{"compound": "CsCl-type RhGa", "method": "GGA-PBEsol", "volume [Å^3/atom]": 13.4, "experiment": "volume 13.55 Å³/atom (diffraction)"}
{"compound": "MnCoSi", "space_group": "Pnma", "method": "r2SCAN meta-GGA", "volume [Å^3/atom]": 12.0, "experiment": "volume 12.27 Å³/atom (diffraction)"}
{"compound": "CuIrAl₁₀", "space_group": "Pmmm", "system": "1 + 1 superlattice", "method": "DFT-LDA", "volume [Å^3/atom]": 15.0}
{"compound": "ZrSnS₂Se₂", "space_group": "Cc", "method": "GGA-PBEsol", "volume [Å^3/atom]": 24.4}
{"compound": "Sc2Ag2Cu2InGa", "space_group": "P-4m2", "system": "1 + 1 superlattice", "method": "GGA-PBEsol", "volume [Å^3/atom]": 16.5}
{"compound": "CeCuOS", "space_group": "P4/nmm", "method": "MACE-MPA-0 (machine-learned potential)", "volume [Å^3/atom]": 16.4, "experiment": "volume 16.06 Å³/atom (diffraction)"}
{"compound": "Ta₅Ru", "space_group": "Cmmm", "method": "r2SCAN meta-GGA", "volume [Å^3/atom]": 17.1}
{"compound": "TaNbFe₂Ni₄", "space_group": "P4/mmm", "system": "1 + 1 superlattice", "method": "PET-OMat-S (machine-learned potential)", "volume [Å^3/atom]": 12.3}
{"compound": "AgLaPd₂Al₂", "space_group": "P3̄m1", "method": "SevenNet-l3i5 (machine-learned potential)", "volume [Å^3/atom]": 19.7}
{"compound": "Cu₆SiGe", "space_group": "P2₁/m", "system": "2 + 2 superlattice", "method": "PET-MAD-S 1.6 (machine-learned potential)", "volume [Å^3/atom]": 11.9}
{"compound": "BaSrAt4", "space_group": "P-3m1", "system": "1 + 1 superlattice", "method": "rev-vdW-DF2", "volume [Å^3/atom]": 51.0}
{"compound": "YLuAg₂Te₄", "space_group": "P3̄m1", "system": "1 + 1 superlattice", "method": "HSE06 hybrid DFT", "volume [Å^3/atom]": 28.6}
{"compound": "Zr₂CoNiGe₂", "space_group": "P2₁/c", "system": "2 + 2 superlattice", "method": "SevenNet-0 (machine-learned potential)", "volume [Å^3/atom]": 15.8}
{"compound": "SrAuSi", "space_group": "P6̄m2", "method": "GGA-PBEsol", "volume [Å^3/atom]": 23.9}
{"compound": "rock-salt ZrN", "method": "r2SCAN meta-GGA", "volume [Å^3/atom]": 12.1, "experiment": "volume 11.99 Å³/atom (diffraction)"}
{"compound": "Bi₂TaVO₈", "space_group": "I4̄m2", "system": "1 + 1 superlattice", "method": "HSE06 hybrid DFT", "volume [Å^3/atom]": 15.0}
{"compound": "Mn₃Fe₃Co₂", "space_group": "Pmm2", "system": "1 + 1 superlattice", "method": "r2SCAN meta-GGA", "volume [Å^3/atom]": 10.0}
{"compound": "PbSnTeSe", "space_group": "Pm", "system": "1 + 1 superlattice", "method": "GGA-PBEsol", "volume [Å^3/atom]": 30.5}
{"compound": "LaFeGe", "space_group": "P4/nmm", "method": "GGA-PBEsol", "volume [Å^3/atom]": 19.8}
{"compound": "TiFeIrGa", "space_group": "F4̄3m", "method": "r2SCAN meta-GGA", "volume [Å^3/atom]": 13.2}
{"compound": "Ag2SiTeSe2", "space_group": "Cmc21", "method": "HSE06 hybrid DFT", "volume [Å^3/atom]": 26.9}
{"compound": "Mg₄ZnHgAs₄", "space_group": "P3m1", "system": "1 + 1 superlattice", "method": "r2SCAN meta-GGA", "volume [Å^3/atom]": 20.8}
{"compound": "MgZnSi", "space_group": "P4₂/mmc", "system": "1 + 1 superlattice", "method": "HSE06 hybrid DFT", "volume [Å^3/atom]": 19.1}
{"compound": "TiAu5", "space_group": "Cmmm", "method": "GGA-PBEsol", "volume [Å^3/atom]": 16.8}